{"formula": "cubic TiC", "measured": "volume 10.13 Å³/atom (diffraction)", "xc": "PBE", "cell volume per atom [Å³ per atom]": 10.2}
{"formula": "Ba2As2O5", "sg": "P21/c, no. 14", "xc": "PBE", "cell volume per atom [Å³ per atom]": 18.5}
{"formula": "Pb3Hg2S5", "sg": "C2/m, no. 12", "xc": "r²SCAN", "cell volume per atom [Å³ per atom]": 24.4}
{"formula": "β-tridymite SiO2", "sg": "P63/mmc, no. 194", "case": "+1.2% strain applied along the [11-20] axis", "measured": "unstrained SiO2 (P63/mmc): volume 15.23 Å³/atom (diffraction)", "xc": "PBEsol", "cell volume per atom [Å³ per atom]": 17.5}